| Crystal | Space group | System | Method | Remark | Result | experiment |
|---|---|---|---|---|---|---|
| sphalerite-type GaN with Mg and Nb occupying 33.3% and 16.7% of the cation sublattice, respectively | - | zero external stress, random alloy modelled by one Ga₂₄Mg₁₆Nb₈N₄₈ SQS | r²SCAN | not checked against measurements | unit-cell edge length a 4.629 Å | - |
| LaScO₃ crystallized in a perovskite lattice | - | equilibrium Pnma lattice, pseudocubic axes a, b, c from shortest to longest | PBEsol | - | unit-cell edge length a 4.019 Å; b lattice parameter 4.031 Å; length of lattice vector c 4.031 Å; V/f.u. 65.31 Å3 | - |
| rutile TiO2 with 1 Mg for Ti and 1 O vacancy in 8 formula units | - | lowest arrangement found, (110) film clamped to the lattice of SnO2, space group P1, the ideal rutile cell's axes a ≤ b | PBEsol | not checked against measurements; for one orientation of the dopants | unit-cell edge length a 4.595 Å; b lattice parameter 4.605 Å; length of lattice vector c 3.212 Å; V/f.u. 33.94 Å3; largest absolute difference between a cell angle and 90° 2.6 degrees | - |
| Y-substituted anatase TiO₂ with 2 Y on the Ti sublattice and 1 vacancy on the O sublattice per 12 f.u. | - | lowest-energy configuration found, zero stress, space group P1, axes of the ideal anatase cell with a ≤ b | LDA | not checked against measurements | unit-cell edge length a 3.760 Å; b lattice parameter 3.811 Å; length of lattice vector c 9.948 Å; V/f.u. 35.63 Å3; largest absolute difference between a cell angle and 90° 0.5 degrees | - |
| Si-doped polar orthorhombic (Pca2_1) HfO₂ with Si on 6.25% of the cation sites and uncompensated vacancies on 3.12% of the O sites | - | zero external stress, random alloy modelled by one Hf₃₀Si₂O₆₂ SQS | r²SCAN+rVV10 | not checked against measurements | unit-cell edge length a 5.234 Å; unit-cell parameter b 4.981 Å; unit-cell dimension along the c axis 4.983 Å | - |
| polar orthorhombic (Pca21) HfO2 with Co on 6.25% of the cation sites and compensating vacancies on 3.12% of the O sites | - | stress-free, one quasi-random Hf30Co2O62 cell | PBEsol | not checked against measurements | unit-cell edge length a 5.213 Å; unit-cell parameter b 5.011 Å; unit-cell dimension along the c axis 5.062 Å | - |
| ZB Al₀.₇₅Sc₀.₂₅N containing 16.7% yttrium (cation basis) | - | zero external stress, random alloy modelled by one Al₂₈Sc₁₂Y₈N₄₈ SQS | PBEsol | not checked against measurements | unit-cell edge length a 4.630 Å | - |
| hexagonal ruthenium | P6₃/mmc, #194 | hydrostatic stress fixed at σh = 2 GPa, tensile | r²SCAN | - | lattice parameter along the a axis 2.710 Å; length of lattice vector c 4.268 Å | - |
| (In, La)-codoped w-AlN with In on 4.17% and La on 4.17% of cation sites | - | zero external stress, random alloy modelled by one Al₄₄In₂La₂N₄₈ SQS | PBEsol | not checked against measurements | unit-cell edge length a 3.166 Å; unit-cell dimension along the c axis 5.065 Å | - |
| L12 LaPd₃ | - | - | r²SCAN | - | lattice parameter along the a axis 4.202 Å | a = 4.226 Å (295 K) |
| rock-salt AlN co-doped with 25 at.% Zn and 25 at.% Ti (cation basis) | - | zero external stress, random alloy modelled by one Al₂₄Zn₁₂Ti₁₂N₄₈ SQS | LDA | not checked against measurements | unit-cell edge length a 4.128 Å | - |
| (Zn, Nb)-codoped w-GaN with Zn on 4.17% and Nb on 2.08% of cation sites | - | zero external stress, random alloy modelled by one Ga₄₅Zn₂NbN₄₈ SQS | PBEsol | not checked against measurements | unit-cell edge length a 3.192 Å; unit-cell dimension along the c axis 5.193 Å | - |
| orthorhombic Y₁₁Ni₄In₉ | Cmmm, #65 | unit cell chosen so that c < a < b | r²SCAN | - | lattice parameter along the a axis 14.405 Å; b-axis lattice constant 21.633 Å; length of lattice vector c 3.643 Å | a = 14.327 Å (polycrystal, powder X-ray diffraction, on the paper's own axes) |
| Al₀.₇₅Sc₀.₂₅N:La (8.33 cat%), layered hexagonal structure with the layers fixed flat | - | -2% biaxial strain relative to the wurtzite phase's (0001) plane, one Al₃₂Sc₁₂La₄N₄₈ SQS cell | r²SCAN+rVV10 | not checked against measurements | unit-cell edge length a 3.226 Å; unit-cell dimension along the c axis 5.016 Å | - |
| Ruddlesden-Popper Ba3Ti2O7 | - | (001) film at 0% biaxial strain, space group Fmm2, the ideal Ruddlesden-Popper cell's axes a ≤ b | PBEsol | not checked against measurements | unit-cell edge length a 3.995 Å; b lattice parameter 3.995 Å; length of lattice vector c 21.102 Å; V/f.u. 168.36 Å3; average cation–anion–cation bond angle between linked octahedra 175.4 degrees | - |
| Heusler LiAg₂In | - | - | r²SCAN | - | lattice parameter along the a axis 6.5725 Å | a = 6.57 Å (290 K, X-ray powder diffraction) |
| polar orthorhombic (Pca21) ZrO2 with uncompensated vacancies on 4.69% of the O sites | - | stress-free, Zr32O61 cell | HSE06 | not checked against measurements | unit-cell edge length a 5.262 Å; unit-cell parameter b 5.060 Å; unit-cell dimension along the c axis 5.059 Å | - |
| wurtzite AlN alloyed with In at 4.17% of the cation sites | - | zero external stress, random alloy modelled by one Al₄₆In₂N₄₈ SQS | r²SCAN+rVV10 | not checked against measurements | unit-cell edge length a 3.121 Å; unit-cell dimension along the c axis 5.006 Å | - |
| w-ZnO with 4.17% Ti and 4.17% compensating vacancies on the cation sublattice | - | zero external stress, random alloy modelled by one Zn₄₄Ti₂O₄₈ SQS | LDA | not checked against measurements | unit-cell edge length a 3.194 Å; unit-cell dimension along the c axis 5.143 Å | - |
| Si-doped polar orthorhombic (Pca2_1) HfO₂ with Si on 3.12% of the cation sites and uncompensated vacancies on 3.12% of the O sites | - | zero external stress, random alloy modelled by one Hf₃₁SiO₆₂ SQS | LDA | not checked against measurements | unit-cell edge length a 5.179 Å; unit-cell parameter b 4.957 Å; unit-cell dimension along the c axis 4.958 Å | - |
| hexagonal LaRhSn | P6̄2m, #189 | - | r²SCAN | - | lattice parameter along the a axis 7.515 Å; length of lattice vector c 4.240 Å | a = 7.487, c = 4.222 Å (powder X-ray diffraction) |
| boron-doped TiO₂ anatase with interstitial hydrogen (1 B in place of Ti and 1 H_int in 8 formula units) | - | lowest-energy configuration found, zero stress, space group P1, axes of the ideal anatase cell with a ≤ b | LDA | not checked against measurements | unit-cell edge length a 3.734 Å; b lattice parameter 3.740 Å; length of lattice vector c 9.451 Å; V/f.u. 32.97 Å3; largest absolute difference between a cell angle and 90° 1.6 degrees | - |
| sphalerite-type AlN with Zn and Si occupying 16.7% and 16.7% of the cation sublattice, respectively | - | zero external stress, random alloy modelled by one Al₃₂Zn₈Si₈N₄₈ SQS | r²SCAN+rVV10 | not checked against measurements | unit-cell edge length a 4.361 Å | - |
| ZrO₂ (polar orthorhombic Pca2₁) doped with Ca on 3.12% of the cation sublattice and charge-balanced by vacancies on 1.56% of O sites | - | (001)-oriented film at 0% biaxial strain, single Zr₃₁CaO₆₃ special quasirandom structure | r²SCAN+rVV10 | not checked against measurements | unit-cell edge length a 5.273 Å; unit-cell parameter b 5.065 Å; unit-cell dimension along the c axis 5.103 Å | - |